Computed values

r2SCAN gives OsRuSi<sub>2</sub> (space group P2<sub>1</sub>) a volume of 13.2 Å³/atom.

r²SCAN+rVV10 gives lead niobate (space group P-31m) a volume of 14.3 Å³/atom. In experiments on PbNb2O6 (R3m), the volume is 13.62 Å³/atom (diffraction).

r2SCAN predicts that CsNbMoN4 (space group P63) has a volume of 21.3 Å³/atom.

r2SCAN predicts that AuK<sub>2</sub>OH (space group P2<sub>1</sub>/m) has a volume of 23.1 Å³/atom.

r2SCAN gives WNbNaO<sub>6</sub> (space group Cm) (spin polarisation off) a volume of 13.7 Å³/atom.

r²SCAN+U predicts that CrCoBa<sub>2</sub>O<sub>6</sub> (space group Fm-3m) has a volume of 12.4 Å³/atom.

r²SCAN+rVV10 predicts that Sc<sub>5</sub>CsTe<sub>8</sub> (space group C2/m) (spin polarisation off) has a volume of 31.7 Å³/atom.

r2SCAN predicts that Lu<sub>4</sub>B<sub>6</sub>O<sub>15</sub> (space group R3) has a volume of 13.9 Å³/atom.